{"compound": "TaNb₃C₂N₂", "space_group": "Cm, no. 8", "method": "PET-OMat-S (machine-learned potential)", "shear modulus (Hill average) [GPa]": 66.39, "Young's modulus (Hill average) [GPa]": 181.9}
{"compound": "GeSiO₄", "space_group": "Cmmm, no. 65", "method": "MACE-MPA-0 (machine-learned potential)", "shear modulus (Hill average) [GPa]": 166.9, "Young's modulus (Hill average) [GPa]": 408.4}
{"compound": "Cd₄SSeTe₂", "space_group": "Pm, no. 6", "method": "PET-OMAD-S (machine-learned potential)", "shear modulus (Hill average) [GPa]": 14.10, "Young's modulus (Hill average) [GPa]": 38.40, "Poisson's ratio (Hill average)": 0.361, "longitudinal speed of sound in a polycrystal [km/s]": 3.402, "transverse speed of sound in a polycrystal [km/s]": 1.585, "elastic Debye temperature [K]": 170.7}
{"compound": "TiTaNbC3", "space_group": "P-3m1", "system": "P-3m1 order with 33% unlike pairs", "method": "PET-OMat-S (machine-learned potential)", "shear modulus (Hill average) [GPa]": 177.3, "Young's modulus (Hill average) [GPa]": 438.9, "highest zone-centre vibration of the computed cell [cm⁻¹]": 681.1, "energy relative to the P3m1 order [meV/atom]": 0.397}
{"compound": "fluorite cadmium(II) fluoride", "method": "PBEsol", "shear modulus (Hill average) [GPa]": 30.77, "Young's modulus (Hill average) [GPa]": 84.45, "elastic constant C11 [GPa]": 184.8, "elastic constant C12 [GPa]": 72.78, "elastic constant C44 [GPa]": 20.13, "lab value": "shear modulus = 32.62 GPa (fluorite, 295 K, Hill average of single-crystal constants, ultrasonic pulse), C11 = 186 GPa (fluorite, single crystal, 300 K, ultrasonic), C12 = 66.7 GPa, C44 = 21.7 GPa (fluorite, single crystal, 300 K, ultrasonic)"}
{"compound": "Zr₆BiSb", "space_group": "P-6m2, no. 187", "method": "SevenNet-l3i5 (machine-learned potential)", "shear modulus (Hill average) [GPa]": 17.26, "Young's modulus (Hill average) [GPa]": 49.08, "elastic constant C11 [GPa]": 130.6, "elastic constant C12 [GPa]": 95.75, "elastic constant C13 [GPa]": 81.84, "elastic constant C33 [GPa]": 161.1}
{"compound": "K2NiF4-type Rb₂MgF₄", "space_group": "I4/mmm, no. 139", "method": "PBEsol", "shear modulus (Hill average) [GPa]": 22.76, "Young's modulus (Hill average) [GPa]": 58.53, "elastic constant C11 [GPa]": 87.50, "elastic constant C12 [GPa]": 29.89, "elastic constant C13 [GPa]": 24.98}
{"compound": "Zn₄SeTe₃", "space_group": "R3m, no. 160", "method": "PET-MAD-S 1.6 (machine-learned potential)", "shear modulus (Hill average) [GPa]": 25.13, "Young's modulus (Hill average) [GPa]": 64.49, "elastic constant C11 [GPa]": 87.73, "elastic constant C12 [GPa]": 32.33, "elastic constant C13 [GPa]": 27.96, "elastic constant C33 [GPa]": 94.64}
{"compound": "rock-salt lanthanum arsenide", "space_group": "Fm-3m, no. 225", "method": "PBEsol", "shear modulus (Hill average) [GPa]": 42.39, "Young's modulus (Hill average) [GPa]": 106.2, "elastic constant C11 [GPa]": 170.1, "elastic constant C12 [GPa]": 22.34, "elastic constant C44 [GPa]": 28.71}
{"compound": "In₂GaSb₃", "space_group": "P3m1, no. 156", "method": "r2SCAN", "shear modulus (Hill average) [GPa]": 23.94, "Young's modulus (Hill average) [GPa]": 61.07, "elastic constant C11 [GPa]": 80.39, "elastic constant C12 [GPa]": 28.98, "elastic constant C13 [GPa]": 25.48, "elastic constant C33 [GPa]": 87.24}
{"compound": "Ti₆GaSn", "space_group": "P-6m2, no. 187", "method": "SevenNet-l3i5 (machine-learned potential)", "shear modulus (Hill average) [GPa]": 20.37, "Young's modulus (Hill average) [GPa]": 57.82, "elastic constant C11 [GPa]": 135.7, "elastic constant C12 [GPa]": 109.6, "elastic constant C13 [GPa]": 105.9, "elastic constant C33 [GPa]": 166.2}
{"compound": "SiP", "space_group": "C2/m", "system": "on the lattice of GeP", "method": "rVV10", "shear modulus (Hill average) [GPa]": 26.05, "Young's modulus (Hill average) [GPa]": 60.02}